DFT results

crystal; symmetry; case; method; remark; result; experiment
K₃BiTe₄; I-43m; -; DFT (LDA); -; cell volume per atom 34.0 Å^3/atom; -
KBaHgBi; F-43m; -; WC; -; E_f -0.63 eV per atom; -
AuGa₅Te₈; P-42m; -; PET-OMat-S (machine-learned potential); -; "elastic stiffness constant C44 18.72 GPa; ν_VRH 0.263; isotropic aggregate VP 2.891 km/s; shear sound speed (polycrystalline) 1.639 km/s; Debye characteristic temperature from elastic data 170.6 K"; -
La₂GeSi; Pmc2₁; -; vdW-DF3-opt2; -; cell volume per atom 25.9 Å^3/atom; -
BaTiO₃; P2₁/m; -; DFT-r2SCAN; -; E_f -3.37 eV per atom; BaTiO3 (P4mm): formation enthalpy -1660 kJ/mol (298 K, Barin's thermochemical tables)
HfV₂O₄; Imma; -; DFT-PBEsol; -; bulk elastic modulus 232 GPa; -
NbWCuAl₃; R3m; -; PET-OMAD-S (machine-learned potential); -; cell volume per atom 14.3 Å^3/atom; -
Sr₂LaAl₉; R-3m; on the lattice of Ca2LaAl9; OFR2; -; N(E) within ~0.4 eV of EF 0.448 states/eV per atom; -
half-Heusler HfPtGe; F-43m; +1.2% uniaxial strain along [001]; PET-OMAD-S (machine-learned potential); -; "energy difference ΔE with respect to the unstrained lattice 0.996 meV atom⁻¹; σ (uniaxial, tension positive) 1.391 GPa"; -
GaAl₂As₃; P31m; -; DFT-PBEsol; doubtful; "relative permittivity εr (electronic contribution, averaged over directions) 10.59; directionally averaged lattice thermal conductivity κL at 300 K 32.20 W/m·K; lattice thermal conductivity perpendicular to the c axis at 300 K 32.09 W/m·K; κph ∥ c at 300 K 32.44 W/m·K; orientation-averaged phonon thermal conductivity at 300 K for isotopically pure material 32.51 W/m·K; n∞ (orientational average) 3.254"; -
Ba₂MgCdZn₂Se₆; C2/m; -; WC; doubtful; CBM effective mass 0.40 m0; -
WMnRuAl; F-43m; -; DFT-HSE06; without LO-TO splitting; top zone-centre optical mode 341 1/cm; -
B₂NP; P-4m2; at 8 GPa; DFT-PBEsol; without LO-TO splitting; top zone-centre optical mode 942 1/cm; -
Rb₂AcLaSe₄; P2/m; -; DFT-PBEsol; -; static dielectric constant 12.3; -
LuScTe2BrCl; Pmm2; +3% biaxial strain in the (001) plane; rVV10; -; "energy difference ΔE with respect to the unstrained lattice 15.47 meV atom⁻¹; average of the two in-plane principal stresses (tension taken as positive) 2.475 GPa"; -
K₂InTlI₆; R3; -; DFT-PBEsol; -; bulk elastic modulus 13 GPa; -
CuAu-type CuInS₂; -; -; BEEF-vdW; -; E_f -0.54 eV per atom; CuInS2 (I-42d): formation enthalpy -221.7 kJ/mol
Li2ZnSiS4; I-42m; -; DFT-r2SCAN; -; "density ρ 2.562 g cm⁻³; avg. NN distance rNN 2.230 Å; a-axis lattice constant 5.210 Å; cell length c 11.25 Å; mean Li-site bond distance (CN = 4) 2.394 Å"; -
Sr5MgS6; C2/m; -2.4% uniaxial strain along [010]; PET-OMat-S (machine-learned potential); -; lowest optical-branch frequency at the BZ center (negative for an imaginary mode) 85.45 1/cm; -
NbZr₂Zn₃; P4/mmm; -; DFT-HSE06; -; "N(E) within ~0.4 eV of EF 0.435 states/eV per atom; ω_max(Γ) of the simulation cell 238.6 1/cm"; -
CoPS; Pmn2₁; +2% uniaxial strain along [100], other dimensions held; MS-PBEl; -; "energy difference ΔE with respect to the unstrained lattice 4.719 meV atom⁻¹; σ (uniaxial, tension positive) 5.678 GPa"; -
Zr3NbZn2; P4/mmm; -; AM05; doubtful: it includes the strain energy of another functional's geometry; E_f -0.17 eV per atom; -
Al₃NP₂; C222; -; PET-OMAD-S+D3(BJ) (machine-learned potential); -; bulk elastic modulus 114 GPa; -
BaMgS₂O₈; R-3; -; MACE-MPA-0 (machine-learned potential); -; cell volume per atom 13.2 Å^3/atom; -